TlCo3N in Pm-3m, NSP calculation; vdW-DF; N(E) within ~0.4 eV of EF 1.444 states/eV per atom; ΔE vs. the FM-initialized calculation 81.48 meV per Co atom
wurtzite ZnSe in P63mc; PBE+D3(BJ); volume 22.9 A^3/atom; vs measured: volume 22.39 Å³/atom (diffraction)
Zr6CB5 in C2/m; PBEsol; average distance from the B site to its 6 nearest neighbors 2.430 Å
rock-salt SrSe; PBEsol; volume 29.9 A^3/atom; vs measured: volume 30.23 Å³/atom (diffraction)
TlAgSe2 in I41/amd; vdW-DF-cx; N(E) within ~0.2 eV of EF 0.568 states/eV per atom
ZrHfO4 in P21/m, under biaxial strain of +2% in the (001) plane, other dimensions fixed; PBEsol; mean nearest-neighbour distance 2.062 Å; distance from hafnium to the closest atom in its first coordination shell 2.050 Å; largest Hf–ligand distance in the first coordination shell 2.070 Å
MgPbSeTe in R3m; LDA; volume 31.6 A^3/atom
Al2GaSb3 in P3m1, ε_biax = +2.4% in the (10-10) plane; PET-OMAD-S+D3(BJ) (machine-learned potential); strain energy 10.25 meV atom⁻¹; average in-plane stress (tensile positive) 2.382 GPa
Sn6O in P-31m; GFN1-xTB (tight binding) (remark: doubtful: it relaxed to a cell whose proportions differ from the given one's by over 8%); elastic stiffness constant C44 25.26 GPa; polycrystalline Poisson's ratio ν (Hill average) 0.431; isotropic aggregate VP 4.807 km s⁻¹; transverse wave speed cT in a polycrystalline solid 1.668 km s⁻¹; elastic Debye temperature θD 215.2 K
PdNi3 in Pmmn, ferromagnetic; rVV10; N(E) within ~0.2 eV of EF 2.046 states/eV per atom; spin polarization near the Fermi level -82.24 %; largest local magnetic moment (spin contribution) 0.701 μ_B
In5BN6 in R3; PBE (remark: doubtful: it includes the strain energy of another functional's geometry); formation enthalpy 0.10 eV atom⁻¹
InAl3P4 in P-43m, +0.5% [001] uniaxial strain; PBE+D3(BJ) (remark: without LO-TO splitting); ω_max(Γ) 436 cm-1
NaMg4Sc in F-43m; SevenNet-0 (machine-learned potential) (remark: without LO-TO splitting); ω_max(Γ) 275 cm-1
chalcopyrite MgSiN2 in I-42d, ε_biax = -3.6% in the (001) plane; r2SCAN (remark: without LO-TO splitting); ω_max(Γ) 902 cm-1; vs measured: unstrained MgSiN2 (wurtzite-derived orthorhombic, Pna21): highest zone-centre phonon 1026 cm⁻¹ (powder, Raman)
Hf3NbC4 in R-3m; PBE; N(E) within ~0.2 eV of EF 0.249 states/eV per atom
ReCs2Cl6 in Fm-3m; PBEsol; volume 29.6 A^3/atom; vs measured: volume 29.96 Å³/atom (diffraction)
TlCr3B4 in Pmmm; r2SCAN (remark: doubtful); volume 10.9 A^3/atom
FePd in P63/mmc, +2% biaxial strain in the (0001) plane; PBE; N(E) within ~0.2 eV of EF 0.847 states/eV per atom; mean Fermi speed 3.466 10⁵ m/s; spin polarization near the Fermi level -65.83 %; largest local magnetic moment (spin contribution) 3.013 μ_B; vs measured: unstrained FePd (CuAuI type, P4/mmm): ordered moment 2.85 μB (for Fe)
willemite-II Si3N4 in I-43d, at 15 GPa; r2SCAN; enthalpy difference with respect to the P63/m structure 24.27 meV atom⁻¹
Sn2CGe in R3m; PBEsol; volume 21.8 A^3/atom
CdI2-type MgI2; PBE+D3 (remark: doubtful); mh* (harmonic average over directions) 0.723 m0
AlSc2N3 in Immm, under biaxial strain of +1% in the (001) plane, other dimensions fixed; PBEsol (remark: doubtful); electron effective mass m* 0.30 m0
Cu; PBEsol; a-axis length 3.567 Å; ρ_calc 9.303 g cm⁻³; mean nearest-neighbour distance 2.522 Å; distance from copper to the closest atom in its first coordination shell 2.522 Å; largest Cu–ligand distance in the first coordination shell 2.522 Å; vs measured: a = 3.615 Å (fcc, precise measurement), density 8.96 g/cm³ (cubic, 298 K)
B2 NiMn in Pm-3m, +4.5% shear strain between [001] and [110]; MEAM (force field); strain energy 6.762 meV atom⁻¹; stress in shear 4.120 GPa